Simulation summary

| crystal | symmetry | system | method | remark | result | observed |
|---|---|---|---|---|---|---|
| SrWO3 | Pm-3m | - | PET-OMAD-S (machine-learned potential) | - | lowest optical phonon frequency at Γ (imaginary shown as negative) 78.54 1/cm | - |
| Y2O3 | P-421c | +2.4% biaxial strain in the (110) plane | CHGNet 0.3.0 (machine-learned potential) | - | elastic strain energy 7.780 meV per atom; mean in-plane stress (negative in compression) 2.728 GPa | - |
| ordered ZnS0.5Se0.5 | P3m1 | - | HSE06@PBE | - | theoretical smallest direct gap 2.569 eV | - |
| Li4Ag2ZnGe | R3m | +0.75% uniaxial strain along [0001] | SevenNet-0 (machine-learned potential) | - | elastic strain energy 0.168 meV per atom; σ_uniaxial (tensile > 0) 0.449 GPa | - |
| Ga5AlSbAs5 | Pm | - | GFN1-xTB (tight binding) | - | elastic-constant Debye temperature T_D 266.4 K | - |
| YbMg2Sb2 | P-3m1 | +1.5% biaxial strain in the (0001) plane, other dimensions held | DFT (PBEsol) | without LO-TO splitting | highest phonon wavenumber at q = 0 (without LO–TO splitting) 230 1/cm | - |
| CsMn2P2 | I4/mmm | -2.25% biaxial strain in the (110) plane | DFT (r2SCAN) | - | theoretical band-gap energy 0.00 eV | - |
| lithium metathiogermanate | Cmc2_1 | - | DFT (r2SCAN) | - | D_calc 2.485 g/cm³; average nearest-neighbour interatomic distance 2.263 Å; a-axis length 11.74 Å; cell length b 6.785 Å; length of lattice vector c 6.131 Å; average distance from the Li site to its 4 nearest neighbors 2.443 Å | - |
| YSc2AlN4 | P2/m | - | DFT (r2SCAN) | - | elastic-constant Debye temperature T_D 786.3 K | - |
| CoFe | R-3m | - | PBE+rVV10L | doubtful: it includes the strain energy of another functional's geometry | formation energy from the elements 0.07 eV per atom | - |
| MgCdHF3 | Cmcm | - | DFT (PBEsol) | - | volume 12.5 Å³ per atom | - |
| TaWN2 | Pmm2 | - | DFT (PBEsol) | - | distance from tungsten to the furthest atom in its first coordination sphere 2.197 Å | - |
| rock-salt HfC | Fm-3m | - | PET-MAD-S 1.6 (machine-learned potential) | - | incompressibility 220 GPa | bulk modulus = 242 GPa (room-temperature experiment of Brown et al. 1966) |
| ordered W0.75Mo0.25Se2 | P-6m2 | - | PBE0@PBE | - | theoretical band-gap energy 2.06 eV | - |
| Hf2VTaSi4 | Pmmm | - | DFT (PBEsol) | - | density of states N(E) averaged over approximately E_F ± 0.2 eV 0.544 states/eV per atom | - |
| SrPbO2 | P4/mmm | - | DFT (PBE) | - | lowest optical phonon frequency at Γ (imaginary shown as negative) -96.77 1/cm | - |